Calculated properties

Ga2TeSe (P-3m1), P-3m1 order with 15% unlike pairs by HSE06@PBE => theoretical E_g 0.7 eV [experiment: GaTe0.5Se0.5 (alloy, monoclinic, C2/m): band gap = 1.8 eV (nanostructure, photoluminescence)]
Sn2GeSiO8 (C2), +3% uniaxial strain along [100], other dimensions held by PBE+D3 => theoretical E_g 2.8 eV
BN, two-dimensional crystal, uniaxial strain ε_xx = +2.4%, x ∥ shortest lattice vector by HSEsol => theoretical E_g 5.8 eV
ordered Sn0.375Si0.625 (P3m1) by PW91 => theoretical E_g 0.0 eV
CdI2-type MgBr2 (P-3m1) by GW (G₀W₀@PBE) => theoretical E_g 6.4 eV [experiment: band gap = 8.2 eV]
PtNi3GeSi3 (Pm), +2.4% uniaxial deformation along [010] by PBEsol => theoretical E_g 0.0 eV
cubic GaN, at p = 4.5 GPa by GW (G₀W₀@LDA) => theoretical E_g 3.0 eV [experiment: GaN (F-43m) at ambient pressure: band gap = 3.28 eV]
CdHgTe2 (P-4m2) by HSE06 => theoretical E_g 0.6 eV